Within PBE0, AlGa2N4Sc [Pmm2, No. 25] is found to have a photon energy at which the absorption coefficient reaches 10 μm⁻¹ of 5.265 eV, a 589 nm reflectivity of 14.39 %, an index of refraction n for 589 nm light of 2.223, an absorption index k at 589 nm of 0.000, an index of refraction n for 193 nm light of 3.259 and an absorption index k at 193 nm of 0.760.
Within DFT (PBEsol), KO [P63/mmc] (remark: doubtful) is found to have a directionally averaged hole effective mass (harmonic mean) of 2.453 m₀.
In the lab, MnPd2 (orthorhombic, Pnma) shows an ordered moment of 4 μB (powder, for Mn, sample with 32 at% Mn, neutron diffraction). MnPd2 [Fmmm, No. 69] was studied in AM05, where its D(E) averaged from about 0.4 eV below to about 0.4 eV above E_F equals 0.569 states/eV per atom and its maximum spin magnetic moment on a single atom equals 3.491 μB.
Fe3Pd4Pt [Pmmm, No. 47] was studied in AM05, where its total magnetic moment per atom equals 1.33 μB per atom.
In experiments on BrKO3 (R3m), the volume is 16.95 Å³/atom (diffraction). Within DFT (r2SCAN), BrKO3 [P2_1/m, No. 11] is found to have a V/N of 18.2 Å³/atom.
Cu3In3Ni2Pd4 [P3m1, No. 156] (P = 3 GPa) was studied in AM05 (remark: doubtful: the average over energy may be far from the value at the Fermi level itself, and can even change the other way), where its D(E) averaged from about 0.4 eV below to about 0.4 eV above E_F equals 0.565 states/eV per atom.
Within RS-DDH, gallium vanadate [P2/c, No. 13] is found to have a photon energy at which the absorption coefficient reaches 10 μm⁻¹ of 3.179 eV, a 589 nm reflectivity of 21.87 %, an index of refraction n for 589 nm light of 2.757, an absorption index k at 589 nm of 0.000, an index of refraction n for 193 nm light of 2.088 and an absorption index k at 193 nm of 1.298.
C2N2Te2 [P2_12_12_1, No. 19] (P = 2 GPa) was studied in HSE06+D3, where its V/N equals 21.6 Å³/atom.
C2HfNi [P4/nmm, No. 129] was studied in hybrid DFT (HSE06), where its C33 equals 562.6 GPa, its C44 equals 70.75 GPa, its Hill-averaged Poisson ratio equals 0.296, its isotropic aggregate V_P equals 6.128 km/s, its polycrystalline shear wave velocity equals 3.298 km/s and its Debye characteristic temperature from elastic data equals 509.0 K.
Fe2In3 [P-3m1] was studied in DFT (PBEsol), where its unit cell dimension a equals 4.435 Å, its cell parameter along the c axis equals 5.346 Å, its mass density equals 8.319 g/cm^3, its mean nearest-neighbor separation equals 2.574 Å, its shortest In–neighbor distance in the first coordination shell equals 2.562 Å and its longest In–neighbour distance in the first coordination sphere equals 3.255 Å.
AgBa2LiP2 [P-6m2, No. 187] was studied in hybrid DFT (HSE06), where its theoretical minimum direct band gap equals 1.378 eV.
Ca2GeSiSr2 [Imma, No. 74] (under biaxial strain of +3% in the (001) plane) was studied in MVS (remark: doubtful), where its average electron effective mass equals 0.40 m₀.
Within hybrid DFT (HSE06), Cu4InSbSn2 [I4/mmm, No. 139] is found to have a formation energy per atom of 0.22 eV per atom.
Within vdW-DF3-opt1, Al6MoRu2 [Fmmm, No. 69] (under biaxial strain of +1% in the (001) plane) is found to have a D(E) averaged from about 0.2 eV below to about 0.2 eV above E_F of 0.708 states/eV per atom.
Within GLLB-SC, Hg2MgS3 [Cm, No. 8] is found to have an average electron effective mass of 0.13 m₀.
Within PET-OMat-S+D3(BJ) (machine-learned potential), Ba2MgUO6 [Fm-3m] (+3% biaxial strain in the (111) plane, other dimensions held) is found to have a ΔE vs. the undeformed cell of 20.21 meV atom⁻¹ and a mean in-plane stress (negative in compression) of 6.786 GPa.
Au3Sc4Zn [P4/mmm, No. 123] was studied in BEEF-vdW, where its C33 equals 122.2 GPa, its C44 equals 50.60 GPa, its Hill-averaged Poisson ratio equals 0.312, its isotropic aggregate V_P equals 3.978 km/s, its polycrystalline shear wave velocity equals 2.078 km/s and its Debye characteristic temperature from elastic data equals 255.9 K.
Within HSE03, Zr2SnS2Se4 [P3m1] (on the lattice of Zr2TiS2Se4) is found to have a theoretical bandgap of 0.46 eV.
Within BEEF-vdW, Ni4Al5 [P-1] is found to have a formation energy per atom of -0.53 eV per atom.
Mg2Pb2SSe3 [P4mm, No. 99] (P = 3 GPa) was studied in DFT (r2SCAN), where its directionally averaged hole effective mass (harmonic mean) equals 0.320 m₀.
Within WC, Mg6SeTe5 [C2/m, No. 12] (-1.2% uniaxial strain parallel to [010]) is found to have a theoretical minimum direct band gap of 0.633 eV.
Within DFT (LDA), C2SiSnTi4 [P-6m2, No. 187] (ε = +1% along [11-20], all other strain components zero) is found to have a D(E) averaged from about 0.2 eV below to about 0.2 eV above E_F of 0.418 states/eV per atom.
Within v2-sregTM, LaLiMg2 [Fm-3m, No. 225] is found to have a D(E) averaged from about 0.2 eV below to about 0.2 eV above E_F of 0.618 states/eV per atom and a mean carrier speed at the Fermi energy of 3.425 10⁵ m/s.
tetrafluorosilane [I-43m, No. 217] was studied in vdW-DF3-opt2, where its shear modulus (VRH average) equals 4.63 GPa, its VRH-averaged elastic modulus E equals 11.94 GPa, its C11 equals 11.37 GPa, its C12 equals 8.57 GPa and its C44 equals 9.69 GPa.